DFT results

MgCd₂HgSe₄ in I4̄2m | DD-r²SCANH | computed band-gap energy: 1.90 eV
Cd3SeTe2 in P63mc | DFT-HSE06 | computed band-gap energy: 1.14 eV
SrRu₂Ga₃ in P6/mmm | OFR2 | computed band-gap energy: 0.00 eV
NaBaAs in P4/nmm | DFT-PBEsol | computed band-gap energy: 0.34 eV
MgS in P4₂/mnm, +1% biaxial strain in the (110) plane | DSH | computed band-gap energy: 5.39 eV
Hg₄Al in Immm | DFT-HSE06 | computed band-gap energy: 0.00 eV
Ge₃Si₂C₃ in Fmm2 | DFT (LDA) | computed band-gap energy: 0.23 eV
MgGeN₂ in R3m | mBJ | computed band-gap energy: 1.27 eV [experiment: MgGeN2 (Pna21): band gap = 4.28 eV (film, optical transmittance)]
InAlCl₆ in C2, -0.5% biaxial strain in the (001) plane | rVV10 | computed band-gap energy: 3.33 eV
In3N2P in P3m1, +2% uniaxial strain along [11-20] | DFT (LDA) | computed band-gap energy: 0.00 eV
Al₃NPAs in Imm2 | DFT-HSE06 | computed band-gap energy: 1.22 eV
InGaS2Se in Cm, +1.5% biaxial strain in the (001) plane | r²SCAN+SOC | computed band-gap energy: 0.81 eV
Nb2Cr3Mo in R-3m, +0.5% biaxial strain in the (0001) plane | r²SCAN+SOC | computed band-gap energy: 0.00 eV
Ba₂V₂Se₂OF₂ in I4/mmm | DFT-HSE06 (remark: not the ground state) | computed band-gap energy: 1.62 eV
Al₂S₂Se in Imm2 | DFT-HSE06 | computed band-gap energy: 2.17 eV
tetragonal PbTiO₃ in P4mm, +2% uniaxial strain along [100], other dimensions held | DD-r²SCANH | computed band-gap energy: 3.45 eV